1. Ti₆AlSi [#187]: r2SCAN r2SCAN resistivity of a square wire of width 8 nm at room temperature, including any spin-orbit correction 73.8 μΩ·cm, Drude relaxation time at room temperature (r2SCAN, with any spin-orbit correction) 8.8 fs, phonon contribution to the resistivity at 77 K from Ziman's formula with the r2SCAN functional and any spin-orbit coupling (SOC) correction 10.81 μΩ·cm, plasma frequency ωp (r²SCAN, with any spin-orbit correction) 2.47 eV, phonon-limited temperature coefficient of resistivity α (300 K) 0.381 % per K, ratio of worst-direction to best-direction resistivity in r2SCAN, after any SOC correction 2.18
2. Ba3Ga3NbSi2O14 [P321]: r2SCANh calculated band-gap energy 5.02 eV
3. Mg3SbN [Pm-3m]: derived from AMSET without the carriers' screening of phonons (r2SCAN's bands fitted to HSE06's, with spin-orbit coupling), and from the phonons' Boltzmann equation (r2SCAN+rVV10) ZT_max (p-type, T = 600 K, κph scaled from 300 K) 0.114
4. ZrO₂ [#29]: r2SCAN+rVV10 cell volume per atom 11.3 A^3/atom; vs experimental value: volume 11.28 Å³/atom (diffraction)
5. ordered GaTe₀.₂₅Se₀.₇₅ [#186]: phonons at Γ and the response to a field (r2SCAN+rVV10) εs (AMSET input) 9.5, effective energy of the polar optical phonons 29 meV
6. brezinaite (Cr₃S₄), (100) slab: r2SCAN workfunction 5.93 eV
7. InGeTe3 [R-3], temperature: 900, bands: hse06, carriers: electrons, doping: 19: AMSET without the carriers' screening of phonons (r2SCAN's bands fitted to HSE06's, with spin-orbit coupling) relative contribution of polar optical phonons to electron scattering in the pure crystal at 900 K 86 %, 1/τ_POP (electrons, pure crystal, 900 K) 133.0 per ps, Seebeck coefficient calculated with AMSET at 900 K and an electron concentration of 10¹⁹ cm⁻³ -428 μV K⁻¹
8. Sr₄PtO₆ [#167]: r2SCAN mass density 6.52 g/cc, formation energy ΔEcp relative to the most competing phases -83 meV/atom, cohesive energy Ec 5.21 eV per atom
9. CaY₂Se₂S₂ [#10]: r2SCAN+rVV10 phonon thermal conductivity κph in the direction where it is highest, from the Boltzmann equation with r2SCAN at room temperature 8.14 W/m-K
10. MgSc2O4 [Fd-3m]: HSE06 calculated band-gap energy 5.73 eV
11. Pu₂Ir₃Ge [#166]: r2SCAN calculated band-gap energy 0.00 eV
12. FeNiAl5 [Cmcm]: r2SCAN ρph(300 K) along the best-conducting direction (r2SCAN) 22.94 μΩ·cm, resistivity anisotropy ρ_max/ρ_min (r2SCAN) 2.66, ρph(77 K) from Ziman's formula with r2SCAN 2.75 μΩ·cm, temperature coefficient of the phonon-limited resistivity at room temperature in r2SCAN 0.403 % per K, τ_Drude (300 K, r2SCAN) 31.4 fs, plasma energy ħω_p (r2SCAN) 2.26 eV
13. AgSbSe [#62]: r2SCAN+rVV10 calculated band-gap energy 0.14 eV
14. MgO [F-43m]: HSE06 formation energy from the elements -2.67 eV per atom; vs experimental value: MgO (Fm-3m): formation enthalpy -601.6 kJ/mol (298 K, microcrystal)
15. Ti₅Al₃C [#193]: r2SCAN net magnetic moment μ 0.00 μB/atom
16. Cu₃AsS₄ [#31]: r2SCAN net magnetic moment μ 0.00 μB/atom